First-principles data

At the r2SCAN level, hexagonal Hf$_4$C$_2$AsS (P-6m2) shows a DOS within ~0.4 eV of E$_F$ of 0.326 states/eV per atom. At the HSEsol level, the (100) surface of SrIrSi (P4/nmm) (10.2 Å film) (remark: doubtful) shows a DOS within ~0.2 eV of E$_F$ of 0.537 states/eV per atom. In the lab, undoped MgSiAs2 (I-42d) shows an optical gap of 1.83 eV (at an unstated temperature). At the r2SCAN+rVV10 level, iron at the silicon position in chalcopyrite magnesium silicon arsenide (1 out of 8) shows a calculated maximum gap around the Fermi energy of 0.586 eV and a calculated HOMO-LUMO energy gap ΔE$_{HL}$ of 0.000 eV. According to LDA, Cl substituting for B in AlB2-type ScB2 (P6/mmm) (1 in 16) has a DOS within ~0.4 eV of E$_F$ of 0.254 states/eV per atom. At the optB88-vdW level, cobalt at the nickel position (site 2 of 3) in rhombohedral Ni$_5$Ba$_6$O$_{15}$ (R32) (1 out of 5) shows a total spin magnetic moment of the cell of 3 μB and a max. atomic spin moment m$_s$ of 1.620 μB. According to MACE-MPA-0 (machine-learned potential), cadmium at the manganese position (site 2 of 2) in tetragonal Al$_4$CuMn$_3$ (P4/mmm) (1 out of 12) has a ΔE$_{sub}$ of 1.70 eV. According to HSE06, Sc4InGaON5 (P1) (close pair) (remark: doubtful: it includes the strain energy of another functional's geometry) has a defect pairing energy (negative when pairing is favourable) of 0.423 eV. According to PBEsol+DMFT, tetragonal ruthenium monosulfide (P4/nmm) has a largest long-lived d-shell local moment in the paramagnetic state of 0.024 μB, a largest instantaneous d-electron local moment of 1.535 μB and a quasiparticle mass enhancement of 1.133. At the r2SCAN level, monoclinic MoScO$_4$F (C2/m) shows a calculated E$_g$ of 4.17 eV. According to r2SCAN, substitutional silver in bcc elemental iron (1 out of 32) (remark: doubtful) has a total spin magnetic moment of the cell of 82.33 μB. At the BEEF-vdW level, tin at the indium position (site 1 of 3) in tetragonal In$_6$Pd (P4/mmm) (1 out of 24) shows a DOS within ~0.4 eV of E$_F$ of 0.464 states/eV per atom. At the HISS level, a tetragonal InAu$_4$Sc$_5$(110) slab (P4/mmm) (9.5 Å thick film) shows a work function of 3.89 eV. According to r2SCAN, monoclinic Ga$_2$AlZn$_3$Hf (C2/m) has a DOS within ~0.4 eV of E$_F$ of 0.273 states/eV per atom, a shear modulus (VRH average) of 53.47 GPa, a Young's modulus E in the Hill approximation of 133.5 GPa, a formation energy referenced to the R-3m phases of HfZn$_3$Ga$_3$ and HfZn$_3$Al$_3$ of -4.545 meV atom⁻¹, a Poisson's ratio from the Hill-averaged bulk and shear moduli of 0.248 and an aggregate compressional wave velocity V$_P$ of 4.696 km s⁻¹. According to r2SCAN, a neutral Co-on-V antisite in MgVCo2 (P4/mmm) (32-atom cell) (remark: doubtful) has an average displacement of first-nearest-neighbor atoms away from the defect site of 0.001 angstrom and a largest atomic shift in the host crystal of 0.014 angstrom. At the r2SCAN level, an orthorhombic Li$_3$BrI$_2$(010) slab (Imm2) (13.1 Å thick film) shows an E$_{vac}$ − E$_{CBM}$ of 2.00 eV. In the lab, BiMgBaF (P4/nmm) shows a band gap of 0.9 eV (LaOAgS-type (1111) tetragonal, powder, diffuse reflectance). At the PBEsol+D3 level, tetragonal BiMgBaF (P4/nmm) shows a calculated E$_g$ of 1.12 eV. At the mBEEF level, a cubic Ir$_3$Cr(111) slab (Pm-3m) (6.5 Å thick film) shows a DOS within ~0.2 eV of E$_F$ of 1.076 states/eV per atom and a max. atomic spin moment m$_s$ of 2.996 μB. At the mBJ level, monoclinic Al$_2$Ag$_2$SSe$_3$ (C2) shows a calculated E$_g$ of 2.51 eV. According to HSE06, gold at the aluminum position in cubic strontium aluminum niobate (Fm-3m) (1 out of 4) (remark: doubtful: it includes the strain energy of another functional's geometry) has a ΔE$_{sub}$ of 11.52 eV. According to HISS, damiaoite (In$_2$Pt) has a DOS within ~0.4 eV of E$_F$ of 0.354 states/eV per atom. At the HSE06 level, a tetragonal InZnHf$_2$(110) slab (P4/mmm) (6.4 Å thick film) shows a work function of 3.85 eV. According to HSE06, rhombohedral Cu$_5$Mg (R32) (remark: doubtful: it includes the strain energy of another functional's geometry) has an enthalpy of formation of -0.02 eV/atom. At the MACE-MPA-0 (machine-learned potential) level, neutral aluminum on the phosphorus site in NiAs-type aluminium phosphide (P6$_3$/mmc) (72-atom simulation cell, P-rich chemical potentials) shows a defect formation energy of 2.54 eV. According to HSEsol, a monoclinic PdY$_2$Ge(100) slab (P2$_1$/m) (10.8 Å thick film) (remark: doubtful: it includes the strain energy of another functional's geometry) has a γ$_{surf}$ of 1.01 J/m². According to PBEsol, Zn4SiGeSe8 (I-4) has an average volume per atom of 22.7 Å³ per atom. At the SOGGA level, a sheet of GeSbTe3 (P21/m) (2 layers) (remark: doubtful) shows a DOS within ~0.2 eV of E$_F$ of 0.540 states/eV per atom. At the PBEsol level, neutral scandium on the magnesium site (site 1 of 2) in tetragonal HfSc$_4$Mg$_3$ (P4/mmm) (32-atom cell, chemical potentials of the pure elements) shows a defect formation energy of 0.31 eV. According to HSE06, substitutional manganese in 2H-elemental silicon (1 out of 72) has a total spin magnetic moment of the cell of 3 μB and a max. atomic spin moment m$_s$ of 3.760 μB. At the SevenNet-l3i5 (machine-learned potential) level, a neutral gallium vacancy (site 2 of 5) in triclinic Al$_3$Ga$_5$P$_5$As$_3$ (P1) (32-atom cell, chemical potentials of the pure elements) shows a defect formation energy of 1.67 eV. At the PBEsol level, the (001) surface of AgCu4 (C2/m) (8.2 Å film) shows a γ$_{surf}$ of 1.85 J/m². According to HSE12, tetragonal MnSr$_2$O$_3$F (P4/nmm) (remark: not the ground state) has a DOS within ~0.4 eV of E$_F$ of 0.000 states/eV per atom and a max. atomic spin moment m$_s$ of 3.427 μB. According to HSE06, monoclinic ordered InP$_{0.625}$Sb$_{0.375}$ (Pm) has a calculated HOMO-LUMO energy gap ΔE$_{HL}$ of 0.054 eV.